First-principles data

GaTl3F6 (space group No. 14) by HSE06 hybrid DFT → calculated least direct gap 4.91 eV
GaCsSe3 (space group No. 14), no spin by r2SCAN+rVV10 → volume 32 Å³ per atom [expt.: GaCsSe3 (P21/c): volume 32.34 Å³/atom (diffraction)]
NaCu4Sb2 (space group R-3m) by r2SCAN+rVV10 → density 6.69 g/cm³, energy above competing phases 15 meV/atom, cohesive energy 3.43 eV/atom, states at Fermi level 0.24 per eV per atom
Pr4SbO4I (space group No. 65) by DFT (PBE) → density 6.45 g/cm³, energy above competing phases -6 meV/atom
ZnNiSc (space group No. 63) by r2SCAN meta-GGA → shear modulus 52 GPa, Young's modulus 136 GPa
orthorhombic AgCsCl2 by HSE06 hybrid DFT → calculated band gap 3.8 eV [expt.: optical gap 4.38 eV (powder, indirect, microcrystals grown with NaCl additive (Na/Ag = 0.5), Tauc plot)]
SnCeSe4 (space group No. 44) by r2SCAN+rVV10 → volume 28 Å³ per atom
Cu2B2O5 (space group No. 2) by r2SCAN meta-GGA → bulk modulus 93 GPa
CrMnGeO6 (space group No. 102) by r2SCAN+U → density 5.44 g/cm³, energy above competing phases 21 meV/atom
MgCu2GeSe4 (space group No. 82) by r2SCAN+rVV10 → density 5.02 g/cm³, energy above competing phases 32 meV/atom, cohesive energy 3.68 eV/atom
Sr2AsI (space group No. 166) by HSE06 hybrid DFT → calculated least direct gap 2.27 eV
AcRbS2 (space group No. 194) by HSE06 hybrid DFT → calculated least direct gap 3.92 eV, calculated band gap with spin-orbit coupling 3.73 eV, density 4.74 g/cm³, energy above competing phases -138 meV/atom
IrSrBaH5 (space group No. 129) by HSE06 hybrid DFT → calculated least direct gap 0.83 eV
NbBa2Li3N4 (space group No. 15) by r2SCAN meta-GGA → volume 15 Å³ per atom
CaMn7O12 (space group Im-3) by r2SCAN meta-GGA → largest atomic moment 3.37 μB, magnetisation 1.58 T, size of the spin polarisation at Fermi level 100 %, lead of parallel spins over the best other order 11 meV per magnetic atom
ReMnGe3 (space group P-4c2) by r2SCAN meta-GGA → formation energy 0.0 eV per atom